DFT results

At the DFT (LDA) level, orthorhombic PbTiO₃ (lead titanium oxide) [Amm2, #38] (using the BaTiO₃ cell parameters) shows a theoretical energy band gap of 2.03 eV. According to DFT (r2SCAN), 2H-germanium (remark: doubtful: so small a gap may close between the k-points) has a theoretical energy band gap of 0.08 eV. According to DFT (PBEsol), monoclinic RuCo [Cm, #8] (under uniaxial strain of -1.5% in the [001] direction) has a theoretical energy band gap of 0.00 eV. According to DFT (PBEsol), rhombohedral YAlO₃ (yttrium orthoaluminate) [R3m, #160] has a theoretical energy band gap of 3.18 eV. At the DFT (PBE) level, tetragonal PbGeTi₂O₆ [P4/mmm, #123] (pressure: 20 GPa) shows a theoretical energy band gap of 1.71 eV. According to PBEsol+SOC, MgZnSSe [Pmm2] (+2% uniaxial strain along [001], other dimensions held) has a theoretical energy band gap of 1.68 eV. At the HSE06@PBE level, M'-yttrium tantalate (under uniaxial strain of +2% in the [001] direction) shows a theoretical energy band gap of 5.94 eV. In the lab, unstrained YTaO4 (P2/c) shows a band gap of 5.1 eV (powder, absorption edge and luminescence excitation). According to DFT (PBEsol), orthorhombic ZrHf₂O₆ [C222, #21] (pressure: 1.5 GPa) has a theoretical energy band gap of 4.59 eV.